DFT results

r²SCAN gives Na2CuSnCl6 (R3, no. 146) a density of 3.067 g/cm³, a mean nearest-neighbour (NN) spacing of 2.560 angstrom, a unit-cell edge length a of 6.771 angstrom, a length of lattice vector c of 18.04 angstrom and an average of the 6 shortest interatomic distances from the Cu site of 2.484 angstrom.

HISS predicts that Mg2Zn4Se5Te (P3m1, no. 156) has an effective mass of electrons of 0.17 m0.

SevenNet-l3i5 (machine-learned potential) predicts that CsO4Br (F-43m) (on the lattice of CsO4Cl) has a wavenumber of the lowest-lying optical phonon at the Brillouin zone centre (negative if imaginary) of -55.15 1/cm.

SCAN+rVV10 gives tetragonal silicon(IV) sulfide (I-42d, no. 122) a formation energy per atom of -0.8 eV atom⁻¹. In the lab, SiS2 (Ibam) shows a formation enthalpy of -0.88 eV/atom (298 K, thermochemical tables).

optB88-vdW predicts that ordered W0.125Mo0.875 (I4/mmm, no. 139) has a DOS within ~0.2 eV of EF of 0.626 states/eV per atom.

PBEsol gives Ta4Ni7Ir (C2/m) a mean atomic volume of 13 Å³/atom.

HSE06 predicts that Ga7As4Sb3 (R3m, no. 160) has a formation energy per atom of -0.3 eV atom⁻¹.

r²SCAN predicts that NaAlS2 (R-3m, no. 166) has a formation energy per atom of -1.1 eV atom⁻¹.

HSE06 gives Sr2AgGa (P4/mmm, no. 123) a calculated energy gap of 0.0 eV.

r2SCAN+SOC predicts that ScHfV2P2 (I4mm, no. 107) has a DOS within ~0.2 eV of EF of 0.375 states/eV per atom.

r2SCAN+D3(BJ) predicts that HfSn3O8 (Pmmm) has a mean atomic volume of 12 Å³/atom.

r²SCAN predicts that MgHg2Zn3Se6 (P3m1) has a formation energy per atom of -0.7 eV atom⁻¹.